First-principles data

With PBEsol, we obtain for AuF (No. 225) a volume per atom of 15.0 Å3/atom.

Calculations on GaFeO3 (No. 148) with PBEsol yield a calculated lowest direct bandgap of 0.913 eV. Experiment gives GaFeO3 (rhombohedral, R3c) a band gap of 2.26 eV (film, nanostructure, UV-vis absorption).

Calculations on AlB7N8 (No. 44) (at 3 GPa) with GFN1-xTB (tight binding) yield a volume per atom of 9.1 Å3/atom.

With HSE06, we obtain for Na3Sb (No. 194) (in the Na3As lattice) a calculated E_gap of 1.55 eV. When Na3Sb (hexagonal, P63/mmc) is measured, the band gap is 1.1 eV (n-type photocathode).

With LAK, we obtain for Al a bulk modulus B of 96 GPa. Experiment gives Al (Fm-3m) a bulk modulus of 75 GPa (adiabatic).

Calculations on YAlO3 (No. 74) with PBEsol0 yield a calculated lowest direct bandgap of 6.703 eV.

Calculations on Zr2TiVSi4 (Pmm2) (at 6 GPa) with MACE-MPA-0 (machine-learned potential) yield a volume per atom of 15.6 Å3/atom.

With PET-OMat-S+D3(BJ) (machine-learned potential), we obtain for RbYOTe (Pmm2) (-1.5% biaxial strain in the (001) plane) a lowest ω_opt(Γ) (< 0 if imaginary) of 43.23 1/cm.